θ-Ga2Cu [P4/mmm, tetragonal], Pt dopant on a Cu site (Pt_{Cu}), 25% Pt doping, -0.75% biaxial strain in the (001) plane by LDA -> DOS within ~0.4 eV of E_F 0.267 states/eV per atom
hexagonal Sn2InAu [P-6m2, hexagonal], Zn dopant on an Au site (Zn_{Au}), Zn doping level: 25% by GGA-PBEsol (remark: doubtful) -> DOS within ~0.4 eV of E_F 0.517 states/eV per atom
diamond-cubic Ge by WC -> DOS within ~0.4 eV of E_F 0.042 states/eV per atom
cubic PtMg2Li [Fm-3m, cubic] by GGA-PBE -> DOS within ~0.4 eV of E_F 0.343 states/eV per atom
rhombohedral SbAs [R3m, rhombohedral], neutral Sb vacancy (V_{Sb}), 32-site supercell by GGA-PBEsol -> DOS within ~0.4 eV of E_F 0.326 states/eV per atom
ThCr2Si2-type Pd2LaAs2 by LDA -> DOS within ~0.4 eV of E_F 0.337 states/eV per atom
1T-TiSe2 [P-3m1], neutral Se vacancy, 27-atom cell by vdW-DF-cx -> DOS within ~0.4 eV of E_F 0.401 states/eV per atom
rhombohedral Hg2STe [R3m, rhombohedral], Bi dopant on a Te site (Bi_{Te}), sublattice concentration 1/7 by LDA -> DOS within ~0.4 eV of E_F 0.180 states/eV per atom
tetragonal PdIr2 [I4/mmm, tetragonal], In dopant on a Pd site (In_{Pd}), 20% In doping, -0.8% biaxial strain in the (001) plane by GGA-PBEsol -> DOS within ~0.4 eV of E_F 1.092 states/eV per atom
HfZrTi2Si4 [Pm], As substituting for Si (site 3 of 4), 12.5% As by GGA-PBE -> DOS within ~0.4 eV of E_F 0.408 states/eV per atom
C15 Mo2Zr [Fd-3m, cubic], W dopant on a Mo site (W_{Mo}), sublattice concentration 1/16 by GGA-PBE -> DOS within ~0.4 eV of E_F 0.610 states/eV per atom
rhombohedral Al3NiCo [R3m, rhombohedral] by PW91 -> DOS within ~0.4 eV of E_F 0.825 states/eV per atom, spin polarisation in the vicinity of the Fermi level -39.84 %, highest spin moment of any atom 1.182 Bohr magnetons
TaW [Pm-3m], neutral Ta vacancy, 32-atom cell by GGA-PBE -> DOS within ~0.4 eV of E_F 0.769 states/eV per atom
hexagonal Laves phase Fe2Ti by r²SCAN (remark: doubtful) -> DOS within ~0.4 eV of E_F 0.717 states/eV per atom, spin polarisation in the vicinity of the Fermi level -11.12 %, highest spin moment of any atom 2.068 Bohr magnetons; vs experiment: ordered moment = 1.4 μB (for Fe, the largest, on the 6h site, at 4 K)
fluorite-type CoSi2 [Fm-3m, cubic] by revPBE -> DOS within ~0.4 eV of E_F 0.350 states/eV per atom
fluorite-type LuH2 [Fm-3m, cubic], neutral H vacancy (V_{H}), 24-site supercell by TPSS -> DOS within ~0.4 eV of E_F 0.233 states/eV per atom
CoCuAl3 [P3m1], Au substituting for Cu, 1 in 6 by GGA-PBE -> DOS within ~0.4 eV of E_F 0.309 states/eV per atom
trigonal In2Li [P-3m1, trigonal], Ga dopant on a Li site (Ga_{Li}), Ga doping level: 11.1% by revPBE (remark: doubtful: the k-mesh, or the interpolation on it, may be too coarse) -> DOS within ~0.4 eV of E_F 0.434 states/eV per atom
cubic Fe5Mn3 [Im-3m, cubic] by GGA-PBEsol -> DOS within ~0.4 eV of E_F 1.269 states/eV per atom, spin polarisation in the vicinity of the Fermi level 52.17 %, highest spin moment of any atom 2.101 Bohr magnetons
tetragonal Sc2AgNaTe4 [P4/mmm, tetragonal], Br dopant on a Te site (Br_{Te}) (next to 2 Ag and 4 Sc), sublattice concentration 1/16 by LDA -> DOS within ~0.4 eV of E_F 0.315 states/eV per atom
monoclinic Ge3Si2C [Cm, monoclinic], As dopant on a Ge site (As_{Ge}) (next to 1 C), sublattice concentration 1/18 by optB86b-vdW -> DOS within ~0.4 eV of E_F 0.124 states/eV per atom
Hf3Ti5Si8 [Pm], Al substituting for Si (site 8 of 8), 6.25% Al by GGA-PBEsol -> DOS within ~0.4 eV of E_F 0.380 states/eV per atom
orthorhombic Ir2RuWO8 [Pmmm, orthorhombic] by GGA-PBE -> DOS within ~0.4 eV of E_F 0.475 states/eV per atom
Bi4P4TeS5 [P2/m] by GGA-PBEsol -> DOS within ~0.4 eV of E_F 0.351 states/eV per atom
HfCoSi [Imm2], under -0.75% of biaxial strain in the (110) plane (on the ordered crystal's own axes) by vdW-DF-C09 (remark: doubtful) -> DOS within ~0.4 eV of E_F 1.123 states/eV per atom, spin polarisation in the vicinity of the Fermi level -12.53 %
trigonal AlGaNAs [P3m1, trigonal] by LDA -> DOS within ~0.4 eV of E_F 0.148 states/eV per atom
monoclinic Zr5CN4 [C2/m, monoclinic], neutral Zr vacancy (V_{Zr}) (next to 6 N), 30-site supercell by r²SCAN -> DOS within ~0.4 eV of E_F 0.232 states/eV per atom
monoclinic Si2CGe [Cm, monoclinic] by optB88-vdW -> DOS within ~0.4 eV of E_F 0.120 states/eV per atom
orthorhombic Sn2Cu5Ag [Pmm2, orthorhombic], Cd dopant on a Sn site (Cd_{Sn}) (site 1 of 2), Cd doping level: 12.5% by GGA-PBEsol -> DOS within ~0.4 eV of E_F 0.274 states/eV per atom
TaW3S4Se4 [P3m1], Sb substituting for W (site 1 of 3), 1 in 9 by r2SCAN+rVV10 -> DOS within ~0.4 eV of E_F 0.256 states/eV per atom
tetragonal AuSrSi3 [I4mm, tetragonal], Pd dopant on an Au site (Pd_{Au}), sublattice concentration 1/5 by vdW-DF-C09 -> DOS within ~0.4 eV of E_F 0.282 states/eV per atom
SnSi3C2Ge2 [R3m] by GGA-PBEsol -> DOS within ~0.4 eV of E_F 0.134 states/eV per atom